{"formula": "LaPd₃Au₉", "sg": "C2/m", "xc": "DFT-HSE06", "calculated electronic band gap [eV]": 0.00}
{"formula": "C₁₆H₈Br₂O₄", "sg": "C2/c", "xc": "DFT-HSE06", "calculated electronic band gap [eV]": 4.35}
{"formula": "C₆H₇N₃O", "sg": "C2/c", "xc": "DFT-HSE06", "calculated electronic band gap [eV]": 4.11}
{"formula": "Rb₄BrClF₂", "sg": "Imma", "xc": "DFT-HSE06", "calculated electronic band gap [eV]": 5.76}
{"formula": "YVPt₂Sn₂", "sg": "Pmn2₁", "xc": "DFT-HSE06", "calculated electronic band gap [eV]": 0.83}
{"formula": "Sr6N3Cl2F", "sg": "P-3m1", "xc": "DFT-HSE06", "calculated electronic band gap [eV]": 2.77}
{"formula": "SrLaAsO", "sg": "Pmc2₁", "xc": "DFT-HSE06", "calculated electronic band gap [eV]": 0.87}
{"formula": "Y₂Ir₃CuSi₄", "sg": "P4̄m2", "xc": "DFT-HSE06", "calculated electronic band gap [eV]": 0.00}
{"formula": "SnGe₂Se₃", "sg": "P3m1", "xc": "DFT-HSE06", "calculated electronic band gap [eV]": 0.48}
{"formula": "K3Bi2CrSe6", "sg": "C2/m", "xc": "DFT-HSE06", "calculated electronic band gap [eV]": 1.80}
{"formula": "Ba₂SnBi₂", "sg": "Cmc2₁", "xc": "DFT-HSE06", "calculated electronic band gap [eV]": 0.24}
{"formula": "RbCrSnTe₃", "sg": "P2₁/m", "xc": "r2SCAN+rVV10", "calculated electronic band gap [eV]": 0.29}
{"formula": "SrCaZnSb₂", "sg": "Cmc2₁", "xc": "DFT-HSE06", "calculated electronic band gap [eV]": 0.58}
{"formula": "C26H38N6S2", "sg": "P-1", "xc": "DFT-HSE06", "calculated electronic band gap [eV]": 4.55}
{"formula": "HgZn₂S₃", "sg": "Fdd2", "xc": "DFT-HSE06", "calculated electronic band gap [eV]": 2.11}
{"formula": "CdI₃", "sg": "C2", "xc": "r2SCAN+rVV10", "calculated electronic band gap [eV]": 2.03}
{"formula": "YRhIrGa2", "sg": "I-4m2", "xc": "DFT-r2SCAN", "calculated electronic band gap [eV]": 0.00}
{"formula": "Zr₄Ti₂Sn₃C₃", "sg": "C2/c", "xc": "DFT-HSE06", "calculated electronic band gap [eV]": 0.00}
{"formula": "K₂CoAgH₆", "sg": "P3̄m1", "xc": "DFT-HSE06", "calculated electronic band gap [eV]": 3.37}
{"formula": "Cs₂MnRhS₄", "sg": "C2/c", "xc": "DFT-HSE06", "calculated electronic band gap [eV]": 0.84}
{"formula": "MgPtSc2O6", "sg": "R-3", "xc": "DFT-HSE06", "calculated electronic band gap [eV]": 3.97}
{"formula": "MgTe", "sg": "P6₃/m", "xc": "r2SCAN+rVV10", "calculated electronic band gap [eV]": 3.22, "measured": "MgTe (F-43m): band gap 3.67 eV (2 K)"}
{"formula": "RbSmSe2", "sg": "R-3m", "xc": "DFT-HSE06", "remark": "4f levels left out", "calculated electronic band gap [eV]": 2.65}
{"formula": "Hg4BeSe5", "sg": "I-4", "xc": "DFT-HSE06", "calculated electronic band gap [eV]": 0.62}